{"compound": "CoNiAu2Sn8 intermetallic", "space_group": "No. 65", "method": "r2SCAN", "cell volume per atom [Å³ per atom]": 22.4}
{"compound": "tungsten hafnium vanadium nitride (W2HfVN4)", "space_group": "No. 160", "method": "SevenNet-l3i5 (machine-learned potential)", "remark": "doubtful: it relaxed to a cell whose proportions differ from the given one's by over 8%", "cell volume per atom [Å³ per atom]": 10.3}
{"compound": "magnesium tungsten oxide (Mg6WO8)", "space_group": "No. 225", "method": "r2SCAN", "calculated density [g cm⁻³]": 4.994, "avg. NN distance rNN [Å]": 2.077, "unit cell dimension a [Å]": 8.475, "average nearest-neighbor distance at the 6-coordinate W site [Å]": 2.028}
{"compound": "Pt5Zn3", "space_group": "Pbam", "method": "PBEsol", "cell volume per atom [Å³ per atom]": 14.3}
{"compound": "W3Sn intermetallic", "space_group": "No. 223", "method": "SG4", "cell volume per atom [Å³ per atom]": 16.5}
{"compound": "Sc4BiS3", "space_group": "Pmmm", "method": "r2SCAN", "calculated density [g cm⁻³]": 4.984, "avg. NN distance rNN [Å]": 2.644, "unit cell dimension a [Å]": 3.801, "b lattice parameter [Å]": 5.492, "unit-cell edge length c [Å]": 7.741, "average nearest-neighbor distance at the 6-coordinate S site [Å]": 2.687}
{"compound": "L12 CrPd3", "space_group": "Pm-3m", "system": "+1.6% biaxial strain in the (001) plane, other dimensions held", "method": "r2SCAN", "net magnetization [Bohr magnetons per atom]": 0.00}
{"compound": "CsIO3", "space_group": "No. 160", "experimental value": "volume = 20.37 Å³/atom (296 K, diffraction)", "method": "r2SCAN", "cell volume per atom [Å³ per atom]": 20.5}
{"compound": "iron selenide (Fe3Se4)", "space_group": "No. 176", "method": "PET-OMat-S (machine-learned potential)", "remark": "without LO-TO splitting", "top zone-centre optical mode [1/cm]": 228}
{"compound": "Ca2Pd2GaSn3 intermetallic", "space_group": "No. 8", "method": "PET-OMat-S (machine-learned potential)", "cell volume per atom [Å³ per atom]": 22.7}
{"compound": "NbOBr3", "space_group": "No. 39", "method": "PET-OMat-S+D3(BJ) (machine-learned potential)", "remark": "without LO-TO splitting", "top zone-centre optical mode [1/cm]": 868}
{"compound": "chromium tantalum niobium nitride (CrTaNbN3)", "space_group": "No. 156", "method": "PBEsol", "net magnetization [Bohr magnetons per atom]": 0.33}
{"compound": "zirconium tin selenide (Zr2Sn3Se10)", "space_group": "No. 12", "system": "+0.8% uniaxial strain along [010]", "method": "rev-vdW-DF2", "remark": "doubtful: the gap is so narrow that the bands may be crossed or inverted", "calculated Eg (direct) [eV]": 0.238}
{"compound": "Bi2Au2O2SSe", "space_group": "No. 99", "method": "rev-vdW-DF2", "cell volume per atom [Å³ per atom]": 18.4}
{"compound": "TiZnSn intermetallic", "space_group": "No. 194", "method": "PBEsol+DMFT", "maximum long-time d-shell magnetic moment in the paramagnetic phase [μ_B]": 0.612, "max. d-shell μ_inst [μ_B]": 1.788, "quasiparticle mass enhancement": 1.485}
{"compound": "Pt5Au", "space_group": "Cmmm", "method": "TM", "average DOS within approximately ±0.2 eV of the Fermi level [states/eV per atom]": 1.326}